Formula; Symmetry; experimental value; Functional; Average volume per atom [Å³ per atom]
tetragonal lanthanum oxide iodide; P4/nmm, #129; volume = 26.12 Å³/atom (diffraction); HSE06+D3; 24.6
monoclinic Sr5As2P6; C2/m, #12; -; r2SCAN+rVV10; 26.6
monoclinic Ti5VC6; C2/m, #12; -; r2SCAN; 9.9
trigonal BiPt2Te3; P-3m1, #164; -; r2SCAN+rVV10; 25.4
hexagonal NbTcBe4; P6_3mc, #186; -; r2SCAN; 10.5
tetragonal Pr5Si4; P4_12_12, #92; volume = 25.97 Å³/atom (diffraction); PBEsol; 25.9
Tl3BO3; P63/m; volume = 20.09 Å³/atom (diffraction); r2SCAN+rVV10; 19.3
VSe5; P-1; -; r2SCAN+rVV10; 27.4
GaNbI8; Cmcm; -; r2SCAN+U; 43.8
tetragonal BeSnP2; I-42d, #122; -; r2SCAN+rVV10; 19.7
tetragonal Ti8C3N4; I4/mmm, #139; -; r2SCAN; 10.3
tetragonal HfGeS; P4/nmm, #129; volume = 17.25 Å³/atom (diffraction); r2SCAN+rVV10; 17.2
Hf2ZrGaC; Cmcm; -; r2SCAN; 17.2
HoGeSi; Cmcm; -; r2SCAN; 20.4
FeIr5; C2/m; -; r2SCAN; 13.9
orthorhombic CaCuCd2; Cmcm, #63; -; r2SCAN; 21.3